Simulation summary

* cubic Hf4O (#221): r2SCAN EPC constant λ 0.374, electron mean free path λ (300 K) 5.768 nm
* rhombohedral Sc6YBiO12 (#148): HSE06 (remark: without LO-TO splitting) highest-frequency Γ mode without LO–TO splitting 640 cm-1
* tetragonal VGaRu2 (#123): r2SCAN N(E) within ~0.2 eV of EF 0.369 states/eV per atom, average band velocity magnitude at EF 3.642 10⁵ m/s
* trigonal FrRbAg2Te2 (#164): HLE16 harmonic average of the effective mass of holes over crystal directions 0.342 m_e
* orthorhombic FeMn3B2 (#42), biaxially strained by -1% in the (001) plane: HSE12s volume 8 Å^3/atom
* BaMgS2O8 (R-3): r²SCAN+D3(BJ) E_f -2.3 eV per atom
* MgZrNi2 (P4/mmm): SevenNet-l3i5 (machine-learned potential) volume 16 Å^3/atom
* orthorhombic IrAl5 (#47), biaxially strained by +1.6% in the (010) plane: PBEsol volume 15 Å^3/atom
* cubic LiGaC (#216), using the LiAlC cell parameters: revM06 theoretical minimum direct energy gap 4.851 eV
* monoclinic GeTi3O8 (#10): PBEsol (remark: without LO-TO splitting) highest-frequency Γ mode without LO–TO splitting 799 cm-1
* tetragonal YPd6Ga (#123): r2SCAN N(E) within ~0.2 eV of EF 0.625 states/eV per atom
* MgZn3S4 (P3m1): PET-OMat-S (machine-learned potential) wavenumber of the lowest-lying optical phonon at the Brillouin zone centre (negative if imaginary) 54.60 cm-1
* monoclinic Al5P2AsBi2 (#5): r2SCAN (remark: without LO-TO splitting) highest-frequency Γ mode without LO–TO splitting 409 cm-1
* BaSrMgB2S6 (Cm), +2% biaxial strain in the (100) plane, other dimensions held: r2SCAN (remark: without LO-TO splitting) highest-frequency Γ mode without LO–TO splitting 846 cm-1
* monoclinic Sr2ZnAl3 (#8): PET-OMat-S (machine-learned potential) volume 25 Å^3/atom
* MnPd3 (Pm-3m), on the lattice of MnNi3: revTPSS N(E) within ~0.2 eV of EF 0.926 states/eV per atom, average band velocity magnitude at EF 3.501 10⁵ m/s, electron spin polarization in an energy window around EF 42.42 %, maximum local spin moment 3.199 Bohr magnetons; vs experiment: unstrained MnPd3 (I4/mmm): ordered moment 4 μB (powder, for Mn, neutron diffraction)
* rhombohedral LiFe2IO6 (#146): LDA net magnetic moment μ 0.0 μB/atom
* tetragonal Zr8Co2NiPt (#89): PET-OMat-S (machine-learned potential) volume 19 Å^3/atom
* wurtzite CdS (P63mc), +0.75% shear strain between [0001] and [1-100]: PBEsol (remark: without LO-TO splitting) highest-frequency Γ mode without LO–TO splitting 296 cm-1; vs experiment: CdS (F-43m): highest zone-centre phonon 246 cm⁻¹ (film, 4.1 nm, 100 K, in situ resonant Raman)
* BaLa2Pt (R3m): PBEsol volume 39 Å^3/atom
* tetragonal ordered NbNiGe0.5Si0.5 (#99): PBEsol C33 344.2 GPa, C44 99.61 GPa, orientationally averaged unscreened plasma frequency 3.809 eV, basal-plane Drude plasma energy ħω_p 3.062 eV, intraband plasma energy for polarisation parallel to the c axis 4.977 eV, ρ0λ averaged over transport directions 11.15 10⁻¹⁶ Ω m²
* orthorhombic RbInSe (#63), under uniaxial strain of -1% in the [010] direction: r2SCAN largest Rb–ligand distance in the first coordination shell 4.366 Å, ⟨ε⊥⟩ 0.182 %
* orthorhombic BaIn2 (#74): r2SCAN D_calc 6.230 g/cm^3, mean nearest-neighbor separation 3.188 Å, unit-cell parameter a 5.273 Å, lattice parameter b 8.611 Å, c 8.615 Å, ⟨d⟩ from the Ba site to its 14 NNs 3.819 Å
* orthorhombic CsMgZn3As3 (#25), using the CsCdZn3As3 cell parameters: r2SCAN theoretical minimum direct energy gap 0.545 eV
* Ca2HfZrP4 (P2/m): AM05 (remark: doubtful: it includes the strain energy of another functional's geometry) E_f -1.3 eV per atom
* monoclinic Ba3MoO6 (#12), biaxially strained by +1.5% in the (001) plane: AK13 mean high-frequency relative permittivity 4.246, polarization-averaged long-wavelength refractive index 2.061
* rhombohedral YTiN2 (#166): r²SCAN-L volume 12 Å^3/atom
* tetragonal ordered SrSe0.8Te0.2 (#87): r²SCAN+rVV10 E_f -2.3 eV per atom
* tetragonal CuAgBr2 (#115): GFN1-xTB (tight binding) volume 28 Å^3/atom
* orthorhombic CsCuF5 (#71): HSE06 N(E) within ~0.2 eV of EF 0.069 states/eV per atom
* trigonal HfTa4NbC6 (#156): PBEsol wavenumber of the lowest-lying optical phonon at the Brillouin zone centre (negative if imaginary) 82.69 cm-1, basal-plane resistivity due to electron-phonon scattering at room temperature 20.43 uOhm cm, c-axis electron-phonon resistivity at room temperature 25.40 uOhm cm, EPC constant λ 0.660, electron mean free path λ (300 K) 4.758 nm
* rhombohedral Rb3NbSeTe3 (#160), biaxially strained by -2.4% in the (0001) plane: r2SCAN volume 41 Å^3/atom